Calculated properties

Crystal, Space group, System, Theory, Remark, Result, expt.
In5Sc3N8, P-4, -, DFT-PBEsol, -, energy relative to the Cmm2 order 2.509 meV/atom, -
tetragonal TiSiGeNbO₈, I4̄m2, -, revTPSS, -, density of states within about 0.4 eV of the Fermi level 0.229 states/eV per atom; spin polarisation near the Fermi level 73.92 %; largest spin moment on one atom 0.701 μB, -
orthorhombic ReW₂NbS₈, Pmm2, -, GW (G0W0@PBE), -, computed smallest direct gap 1.751 eV, -
triclinic Sn₄Si₄Te₉S₃, P1, at the lattice parameters of Sn₄Ge₄Te₉S₃, rVV10, -, mean distance to the nearest neighbour 2.497 Å, -
orthorhombic GaB₂N₂P, Amm2, -, DFT (LDA), -, computed band gap 0.86 eV, -
cubic perovskite TiSrO₃, -, (110) in-plane biaxial strain of +1.6%, DFT-PBEsol, without LO-TO splitting, highest zone-center phonon 527 cm⁻¹, "unstrained TiSrO3 (cubic perovskite, Pm-3m): highest zone-centre phonon 546 cm⁻¹ (earlier experimental reports)"
trigonal ordered Mg₀.₅Cd₀.₅Te, P3m1, (0001) in-plane biaxial strain of -1.5%, DFT-PBEsol, -, static dielectric constant 9.3, -
tetragonal In₈CoLa₂, P4/mmm, -, DFT-r2SCAN, -, formation energy -0.43 eV per atom, -
CsRb5Au2Ge8, Pmm2, -, DFT-PBEsol, -, lattice constant a 6.948 Å; lattice constant b 12.31 Å; lattice constant c 6.102 Å; density 4.883 g/cm³; mean distance to the nearest neighbour 2.892 Å; shortest distance from Cs to its first shell of neighbours 3.563 Å, -
orthorhombic In₂ScYN₄, Pmmm, "62% unlike-species pairs, Pmm2 ordering", DFT (LDA), doubtful: it includes the strain energy of another functional's geometry, energy relative to the Pmm2 order with 46% unlike pairs 30.84 meV/atom, -
monoclinic BiSnNb, Cc, -, PET-OMat-S (machine-learned potential), -, shear modulus (Hill average) 47.40 GPa; Young's modulus (Hill average) 121.2 GPa; Poisson's ratio (Hill average) 0.278; longitudinal speed of sound in a polycrystal 3.980 km/s; transverse speed of sound in a polycrystal 2.207 km/s; elastic Debye temperature 254.0 K, -
α-NaS, -, "-3% strain along the [11̄00] axis, no transverse cell relaxation", PET-MAD-S 1.6 (machine-learned potential), -, "energy relative to the unstrained cell 3.364 meV/atom; uniaxial stress, positive in tension -1.655 GPa", -
orthorhombic Ni₈CoFe₂Mn, Pmm2, (010) in-plane biaxial strain of +1.6%, DFT-PBE, -, lattice constant a 3.595 Å; lattice constant b 3.510 Å; lattice constant c 10.80 Å; density 8.465 g/cm³; mean distance to the nearest neighbour 2.495 Å; shortest distance from Co to its first shell of neighbours 2.486 Å, -
orthorhombic ScLiSTe, Pmm2, "-3% (001) biaxial strain, out-of-plane dimension fixed", PET-OMat-S (machine-learned potential), without LO-TO splitting, highest zone-center phonon 432 cm⁻¹, -
hexagonal TaN, P6₃/mmc, -, DFT (LDA), -, density of states within about 0.2 eV of the Fermi level 0.166 states/eV per atom; mean Fermi velocity 4.567 10⁵ m/s; shear modulus (Hill average) 243.7 GPa; Young's modulus (Hill average) 603.5 GPa; elastic constant C11 715.7 GPa; elastic constant C12 252.3 GPa, TaN (hexagonal): Young's modulus 590 GPa
Pb2ZrTiO6, P4/mmm, -, r²SCAN+rVV10, -, volume 13.2 Å³ per atom, -
tetragonal Ta₄BC, I422, -, PET-OMAD-S (machine-learned potential), without LO-TO splitting, highest zone-center phonon 574 cm⁻¹, -
wurtzite InP, -, -, DFT (LDA), -, bulk modulus 71 GPa, "InP (cubic, F-43m): bulk modulus 71 GPa"
trigonal ReTaS₃Te, P3m1, -, PBE+D3(BJ), -, density of states within about 0.2 eV of the Fermi level 0.950 states/eV per atom, -
rhombohedral ZnMg₃Si₂O₈, R3̄m, "+2.4% (0001) biaxial strain, out-of-plane dimension fixed", DFT-PBE, doubtful, hole mass (harmonic mean over directions) 1.473 m_e, -
L10 NiFe, P4/mmm, +3% biaxial strain in the (110) plane, DFT-r2SCAN, -, magnetic moment 1.73 μB per atom, "unstrained Fe0.5Ni0.5 (alloy, Fm-3m): saturation moment per atom 1.65 μB (magnetisation)"
orthorhombic GaInSeTe, Fmmm, [100] axis strained uniaxially by +1.2%, DFT-PBEsol, -, computed band gap 0.00 eV, -
double perovskite Sr2NiTeO6, C2/m, -, DFT-PBEsol, -, mean distance from the Ni site to its 6 nearest neighbours 2.050 Å, -
cubic Bi₃Lu₄P, Pm3̄m, at the lattice parameters of Lu₄Sb₃P, DFT-PBE, doubtful, longitudinal speed of sound in a polycrystal 3.605 km/s; transverse speed of sound in a polycrystal 2.059 km/s; elastic Debye temperature 228.3 K, -